Within PBEsol+D3(BJ)-ATM, MgNaSb (P4/nmm) is found to have a computed direct gap Eg,dir of 1.126 eV.
Within WC, Al₂Ga₂SbPAs₂ (Aem2) is found to have an atomic volume of 23.7 Å³/atom.
Within PBE+D3(BJ), ordered MoTe₀.₅S₁.₅ (Cm) (+3% [001] uniaxial strain) is found to have an a of 25.80 Å, a b-axis lattice constant of 3.213 Å, a lattice parameter c of 5.727 Å, a density of 5.953 g/cm3, a nearest-neighbor distance averaged over all atoms of 2.457 Å and a shortest Te–neighbor distance in the first coordination shell of 2.702 Å.
Zn₈S₂Se₃Te₃ (Pm) ((001) biaxial strain, ε∥ = -4.5%, ε⊥ = 0) was studied in DFT (PBEsol) (remark: doubtful: the gap is so narrow that the bands may be inverted), where its harmonic mean of the directional hole effective masses equals 0.211 m_0.
PtIrMn₆ (P6̄m2) ((0001) in-plane biaxial strain of +0.5%) was studied in PET-OMat-S (machine-learned potential), where its atomic volume equals 11.8 Å³/atom.
Within GW (G0W0 from PBEsol), 2H-CuGaO2 (P63/mmc) is found to have a computed direct gap Eg,dir of 3.025 eV. When CuGaO2 (Pna21) is measured, the band gap is 1.47 eV (powder, diffuse reflectance absorption edge).
Within DFT (LDA), AlGaAsSb (R3m) ((0001) in-plane biaxial strain of +2.4%) is found to have a ΔE vs. the undeformed cell of 11.08 meV per atom and a direction-averaged in-plane stress σip (positive for tension) of 2.891 GPa.
Within HSE06@PBE, ZnO (F-43m) (-1.5% uniaxial strain along [111]) is found to have a computed Eg of 2.43 eV. In the lab, unstrained ZnO (zinc blende, F-43m) shows a band gap of 3.27 eV.